insoluble anhydrite (calcium sulphate) was studied in SevenNet-l3i5 (machine-learned potential), where its volume equals 13 Å³ per atom. In experiments on it, the volume is 12.73 Å³/atom (diffraction). Within DFT (PBEsol), monoclinic K2La2Si3CO12 (Pm) is found to have a volume of 15 Å³ per atom. Ce2Al2GeSi (Imm2) was studied in PET-OMat-S (machine-learned potential), where its volume equals 22 Å³ per atom. Within DFT (LDA), orthorhombic NiGe (Pnma) is found to have a volume of 13 Å³ per atom. As measured, it has a volume of 13.40 Å³/atom (diffraction). Within DFT (PBEsol), Cd3F2BrCl3 (Fmm2) is found to have a volume of 27 Å³ per atom. Within r2SCAN+D3(BJ), hexagonal Ga2TeSe (P63mc) is found to have a volume of 27 Å³ per atom. Within MACE-MPA-0 (machine-learned potential), fcc metallic lead is found to have a volume of 31 Å³ per atom. When it is measured, the volume is 30.32 Å³/atom (diffraction). Within GFN1-xTB (tight binding), monoclinic Si4Ge3Sn (Cm) is found to have a volume of 24 Å³ per atom. Cd3ZnTe2S2 (Cmm2) was studied in DFT (LDA), where its volume equals 26 Å³ per atom. monoclinic SnSb2Te4 (C2/m) was studied in DFT (PBE) (remark: doubtful: the cells may differ in a second way, such as a distortion that only some of them made, so their differences needn't come from the stated change), where its volume equals 32 Å³ per atom. Experiment gives SnSb2Te4 (R-3m) a volume of 31.94 Å³/atom (diffraction). rhombohedral tetratin triphosphide (R-3m) was studied in DFT (PBE), where its volume equals 24 Å³ per atom. Within DFT (PBE), monoclinic Sb3Al2GaP2As4 (Cm) is found to have a volume of 25 Å³ per atom.